Computed values

trigonal ordered ZrPtSe2.5Te1.5 (No. 156), biaxially strained by -2.4% in the (0001) plane by r²SCAN+D3(BJ) → cell volume per atom 24.4 Å³/atom
monoclinic intermetallic La3Ni4Ga2 (No. 12) by r2SCAN → cell volume per atom 19.5 Å³/atom; vs measured: volume = 19.89 Å³/atom (diffraction)
orthorhombic intermetallic W4Ru3Ir (No. 42) by r2SCAN → cell volume per atom 14.8 Å³/atom
tetragonal intermetallic CeIrAl4Ga2 (No. 123) by r2SCAN → cell volume per atom 18.3 Å³/atom
HfW2Se8 (P-3m1) by vdW-DF2 → cell volume per atom 32.6 Å³/atom
wurtzite-stannite Cu2HgGeS4 (Pmn21) by PBEsol → cell volume per atom 19.5 Å³/atom; vs measured: Cu2HgGeS4 (I-42m): volume = 19.84 Å³/atom (diffraction)
orthorhombic PbH3BrClF (No. 62) by rVV10 → cell volume per atom 20.3 Å³/atom
rhombohedral intermetallic TaMo6 (No. 166) by HSE06 → cell volume per atom 15.7 Å³/atom
LaOs4As12 (Im-3), -0.8% uniaxial strain along [111] by r2SCAN → cell volume per atom 18.5 Å³/atom
tetragonal Fe2Ca3O5I2 (No. 139) by r2SCAN → cell volume per atom 17.7 Å³/atom
PdCdIn4 (P4/mmm) by r2SCAN → cell volume per atom 24.4 Å³/atom
Ir3Pd2Cu (P-3m1), at 3 GPa by MACE-MPA-0 (machine-learned potential) → cell volume per atom 14.0 Å³/atom
trigonal intermetallic La2Ni3 (No. 164) by SevenNet-l3i5 (machine-learned potential) → cell volume per atom 22.7 Å³/atom; vs measured: La2Ni3 (Cmce): volume = 19.68 Å³/atom (diffraction)
pyrite-type MgSe2 (Pa-3) by rSCAN → cell volume per atom 22.6 Å³/atom
Ca2Ga2O5 (Ima2), +1% biaxial strain in the (001) plane by PET-OMat-S (machine-learned potential) → cell volume per atom 12.7 Å³/atom
dhcp aluminum by LDA → cell volume per atom 15.9 Å³/atom; vs measured: Al (Fm-3m): volume = 16.41 Å³/atom (diffraction)
hexagonal intermetallic Zr3Ir2RhAl3 (No. 189) by OFR2 → cell volume per atom 17.0 Å³/atom
monoclinic ordered TaTe1.75S0.25 (No. 6), biaxially strained by +4.5% in the (001) plane by rev-vdW-DF2 (remark: doubtful: this method may have relaxed the cell to another structure than the given one) → cell volume per atom 27.1 Å³/atom
monoclinic intermetallic IrAg2Cu2Al5 (No. 8) by HSE03 → cell volume per atom 15.7 Å³/atom
orthorhombic ordered Cd0.6Hg0.4S (No. 44), biaxially strained by -0.75% in the (001) plane by CHGNet 0.3.0+D3(BJ) (machine-learned potential) → cell volume per atom 25.5 Å³/atom
triclinic C7H11NO5 (No. 2), [010] axis strained uniaxially by +1% by HSE06+D3(BJ) → cell volume per atom 8.9 Å³/atom; vs measured: unstrained C7H11NO5 (P-1): volume = 9.05 Å³/atom (295 K, diffraction)
monoclinic SnCdPb2Se2S2 (No. 6) by r2SCAN → cell volume per atom 25.8 Å³/atom
CsCl-type TiNi, at 16 gigapascals by PBEsol → cell volume per atom 12.1 Å³/atom; vs measured: TiNi (P21/m) at ambient pressure: volume = 13.70 Å³/atom (diffraction)
MgHg2Zn2Te5 (R3m), R3m order with 43% unlike pairs by PET-OMat-S (machine-learned potential) → cell volume per atom 33.4 Å³/atom
tetragonal ordered Ti4Mo0.5W0.5Co3 (No. 139) by PBEsol → cell volume per atom 13.3 Å³/atom
tetragonal intermetallic ScHf4Fe5 (No. 123) by MACE-MPA-0 (machine-learned potential) → cell volume per atom 15.4 Å³/atom
Cu3Al (Pmmn) by SevenNet-0 (machine-learned potential) → cell volume per atom 12.4 Å³/atom
MgSn3N4 (Pm-3m) by r2SCAN → cell volume per atom 12.7 Å³/atom
monoclinic LaSrAsSe (No. 10) by PET-MAD-S 1.6+D3(BJ) (machine-learned potential) → cell volume per atom 29.7 Å³/atom
monoclinic MgSr2O2I2 (No. 12), biaxially strained by +2% in the (001) plane by HSE06 → cell volume per atom 25.7 Å³/atom
EuCd (Pnma) by PET-OMat-S (machine-learned potential) → cell volume per atom 32.4 Å³/atom
C8H6N2O2Te4 (P-1), at 1.5 GPa by rVV10 → cell volume per atom 13.4 Å³/atom